Task: estimate the PBE+D3(BJ) result for NiCoO4 in R-3m, No. 166 (-4.5% uniaxial strain along [11-20]).
Answer: average volume per atom 9.9 A^3/atom

Q: What does r2SCAN meta-GGA give for InS (indium monosulfide) in Pnnm, No. 58?
A: The length of lattice vector b is 10.65 angstrom, the lattice parameter c is 3.962 angstrom, the ρ_calc is 4.904 g/cc, the average nearest-neighbour interatomic distance is 2.525 angstrom and the shortest In–X distance (X any atom) is 2.525 angstrom.
As measured, it has a = 4.451, b = 10.65, c = 3.946 Å (orthorhombic, single crystal, 275 K, single-crystal X-ray diffraction, on the paper's own axes) and a density of 5.18 g/cm³.

Task: estimate the r2SCAN meta-GGA result for PtCu in P4/mmm, No. 123 (at 6 GPa).
Answer: computed band-gap energy 0.00 eV

Q: What does LAK give for Au3Ag2Sn in C2/m?
A: The computed band-gap energy is 0.00 eV.

Task: estimate the DFT (PBEsol) result for ilmenite cadmium metastannate in R-3, No. 148 (at 3 GPa).
Answer: average volume per atom 12.7 A^3/atom

Task: estimate the DFT (PBE) result for GaTi6BSb in P-6, No. 174 (+1% uniaxial strain along [0001]).
Answer: computed band-gap energy 0.00 eV

Task: estimate the DFT (PBEsol) result for BiSb (bismuth antimonide) in F-43m, No. 216.
Answer: density of states N(E) averaged over approximately EF ± 0.2 eV 0.500 states/eV per atom and average electron speed at the Fermi level 5.263 10⁵ m/s

Task: estimate the DFT (PBEsol) result for NiPdCoFe3 in Amm2, No. 38 (+0.75% uniaxial strain along [001]).
Answer: net magnetic moment μ 1.73 Bohr magnetons per atom